Simulation summary

According to DFT-r2SCAN, EuGe2-type CaSi2 has a mean atomic volume of 21.5 Å^3/atom. Measurements on CaSi2 (P-3m1) find a volume of 22.25 Å³/atom (diffraction).
At the DFT-PBEsol level, hexagonal LiNbNCl (space group P-6m2) (P = 3 GPa) shows a mean atomic volume of 12.5 Å^3/atom.
At the DFT-PBE level, tistarite (Ti2O3) shows a mean atomic volume of 10.5 Å^3/atom. As measured, Ti2O3 (R-3c) has a volume of 10.44 Å³/atom (diffraction).
At the DFT-PBE level, zinc-blende AlAs (space group F-43m) shows a mean atomic volume of 23.6 Å^3/atom. When it is measured, the volume is 22.67 Å³/atom (diffraction).
According to MEAM (force field), orthorhombic MnFeCoNi (space group Pmm2) (-0.8% equibiaxial strain in (001)) has a mean atomic volume of 11.4 Å^3/atom.
At the PBE+U level, Zn2FeBiO6 (space group Cmc21) shows a mean atomic volume of 11.9 Å^3/atom.
At the DFT-PBE level, hexagonal TiSiC2 (space group P63mc) shows a mean atomic volume of 11.8 Å^3/atom.
According to PW91, tetragonal YScN2 (space group P4/mmm) has a mean atomic volume of 13.1 Å^3/atom.
At the DFT-PBEsol level, cubic antiperovskite Ca3GeO shows a mean atomic volume of 20.5 Å^3/atom. Measurements on it find a volume of 21.14 Å³/atom (diffraction).
At the PBE+D3(BJ) level, hexagonal SnWS4 (space group P-6m2) shows a mean atomic volume of 19.5 Å^3/atom.
According to MACE-MPA-0 (machine-learned potential), trigonal PbSbAsO6 (space group P312) has a mean atomic volume of 14.3 Å^3/atom.
At the MACE-MPA-0 (machine-learned potential) level, trigonal K3NaTe2O6 (space group P-3) (-3.6% equibiaxial strain in (0001)) shows a mean atomic volume of 18.1 Å^3/atom.
According to DFT-r2SCAN, rock-salt AgCl (P = 2 GPa) has a mean atomic volume of 20.5 Å^3/atom. Experimentally, AgCl (Fm-3m) at ambient pressure has a volume of 21.33 Å³/atom (diffraction).
At the PET-OMAD-S (machine-learned potential) level, rhombohedral Au4InSn (space group R3) shows a mean atomic volume of 19.5 Å^3/atom.
At the WC level, MnSe (space group I-4m2) (-1.2% biaxial strain in the (110) plane) shows a mean atomic volume of 22.8 Å^3/atom. Experimentally, unstrained MnSe (P63mc) has a volume of 24.70 Å³/atom (diffraction).
According to SCAN, rhombohedral YAlO3 (space group R32) (-1% axial strain in the [0001] direction) has a mean atomic volume of 11.3 Å^3/atom. In the lab, unstrained YAlO3 (P63/mmc) shows a volume of 12.34 Å³/atom (diffraction).